Calculated properties

1. tetragonal Ti₂CaPbO₆ (P4/mmm): r²SCAN density 6.149 g/cm³, mean distance to the nearest neighbour 2.098 Å, lattice constant a 3.897 Å, lattice constant c 7.805 Å, mean distance from the Pb site to its 12 nearest neighbours 2.797 Å
2. Cu2Ga2S3Se (C2), C2 order with 42% unlike pairs: GGA-PBEsol density 4.813 g/cm³, mean distance to the nearest neighbour 2.285 Å, lattice constant a 7.577 Å, lattice constant b 10.63 Å, lattice constant c 7.571 Å, β of the conventional cell 90.20 °
3. monoclinic Cu₅In₃O₄ (Pm), at 4.5 GPa: GGA-PBE density 6.705 g/cm³, mean distance to the nearest neighbour 1.964 Å, shortest distance from Cu to its first shell of neighbours 1.831 Å, longest distance from Cu to its first shell of neighbours 1.951 Å, change in volume -14.52 %
4. Li2FeCoP2 (P-4m2): GGA-PBE density 4.022 g/cm³, mean distance to the nearest neighbour 2.340 Å, lattice constant a 3.670 Å, lattice constant c 5.842 Å, mean distance from the Fe site to its 4 nearest neighbours 2.212 Å
5. Li3SbO3 (I-43m): GGA-PBEsol density 4.033 g/cm³, mean distance to the nearest neighbour 1.913 Å, lattice constant a 8.562 Å, mean distance from the Li site to its 5 nearest neighbours 2.118 Å
6. calcium dicarbide-II: r²SCAN density 2.196 g/cm³, mean distance to the nearest neighbour 1.692 Å, lattice constant a 6.606 Å, lattice constant b 4.173 Å, lattice constant c 7.342 Å, β of the conventional cell 106.7 °; vs experiment: density = 2.17 g/cm³ (II, X-ray density), a = 6.6, b = 4.19, c = 7.31 Å (83 K, on the paper's own axes)
7. orthorhombic LuSBr (Pmmn): rVV10 density 5.667 g/cm³, mean distance to the nearest neighbour 2.716 Å, lattice constant a 3.981 Å, lattice constant b 5.314 Å, lattice constant c 7.948 Å, mean distance from the Lu site to its 6 nearest neighbours 2.725 Å; vs experiment: density = 5.67 g/cm³ (FeOCl type, X-ray density)
8. cubic RuNi (Pm3̄m): GGA-PBEsol density 11.13 g/cm³, mean distance to the nearest neighbour 2.492 Å, lattice constant a 2.878 Å, mean distance from the Ru site to its 8 nearest neighbours 2.492 Å
9. Mg5SSe4 (R3m): GGA-PBEsol density 3.070 g/cm³, mean distance to the nearest neighbour 2.529 Å, lattice constant a 4.155 Å, lattice constant c 50.95 Å, mean distance from the Mg site to its 4 nearest neighbours 2.546 Å
10. rhombohedral YAgSTe (R3m): GGA-PBEsol density 6.260 g/cm³, mean distance to the nearest neighbour 2.794 Å, lattice constant a 4.157 Å, lattice constant c 18.95 Å, mean distance from the Y site to its 6 nearest neighbours 2.894 Å
11. cubic BiAuCu₂ (F4̄3m): r²SCAN density 12.34 g/cm³, mean distance to the nearest neighbour 2.856 Å, lattice constant a 6.596 Å, mean distance from the Cu site to its 8 nearest neighbours 2.856 Å
12. hexagonal BiSbSe₄ (P6̄m2): PBE+D3(BJ) density 6.934 g/cm³, mean distance to the nearest neighbour 2.895 Å, lattice constant a 3.913 Å, lattice constant c 11.68 Å, mean distance from the Sb site to its 6 nearest neighbours 2.869 Å